formula & symmetry & system & theory & magnetic moment per atom [Bohr magnetons per atom] & measured \\
\hline
MnPt8 & I4/mmm & applied [100]–[001] shear of +2.25% & hybrid DFT (HSE06) & 0.79 & - \\
CuFeSb & P4/nmm & - & DFT (LDA) & 0.73 & saturation moment per atom 0.5667 μB (polycrystal, 2 K, SQUID magnetometry) \\
AlCo2Zr & I4/mmm & - & HISS & 0.77 & AlCo2Zr (Fm-3m): saturation moment per atom 0.1975 μB \\
BaVNiP2 & I-4m2 & +1.6% biaxial strain in the (110) plane, other dimensions held & vdW-DF-cx & 0.18 & - \\
C3Hf4TaV & P3m1 & - & DFT (LDA) & 0.00 & - \\
Co4Fe3Ge & P4/mmm & at p = 4 GPa & hybrid DFT (HSE06) & 2.00 & - \\
CsRb3Cu2O4 & Amm2 & - & r²SCAN+rVV10 & 0.20 & - \\
ordered RuNiGe0.5Si0.5 & P4mm & lattice parameters set to Pt2Ni2GeSi values & DFT-PBEsol & 0.27 & - \\
CrO2Sn & P6_3/mmc & - & DFT (LDA) & 0.73 & - \\
Ti2VW & Fm-3m & - & DFT (r2SCAN) & 0.76 & - \\
Al4GdY & F-43m & - & WC & 1.25 & - \\
Rb2MoOBr5 & I4mm & - & DFT (LDA) & 0.11 & - \\